DFT results

orthorhombic TiVO₄ (space group Pmn2₁) by PET-OMat-S (machine-learned potential) => average volume per atom 16.8 Å³/atom
trigonal Ga₃AsSb₂ (space group P3m1) by PBEsol => average volume per atom 26.7 Å³/atom
BaSi2 (space group I41/amd) by PBEsol => average volume per atom 24.8 Å³/atom; vs expt.: BaSi2 (P-3m1): volume 25.20 Å³/atom (diffraction)
cubic CsRbPtCl₆ (space group F-43m) by PBE => average volume per atom 31.3 Å³/atom
monoclinic ZnCd₂Sn₃O₆ (space group Cm) by PBEsol => average volume per atom 17.6 Å³/atom
Ti4PdPtNi2Si4 (space group Pm) by MACE-MPA-0 (machine-learned potential) => average volume per atom 14.1 Å³/atom
Mg2Cu3Si (space group P63/mmc) by r2SCAN => average volume per atom 14.0 Å³/atom
orthorhombic TaNbAsP (space group Imm2) by PET-OMAD-S (machine-learned potential) => average volume per atom 16.3 Å³/atom
Ni2Cu3 (space group R-3m) by PBEsol => average volume per atom 10.9 Å³/atom
monoclinic PtPdTe₄ (space group P2₁/c) by PBE => average volume per atom 25.5 Å³/atom
monoclinic GaAl₃As₂P₂ (space group Pm) by PBEsol => average volume per atom 21.6 Å³/atom
Ag3NbTeS3 (space group R3m) by PET-OMAD-S (machine-learned potential) => average volume per atom 27.1 Å³/atom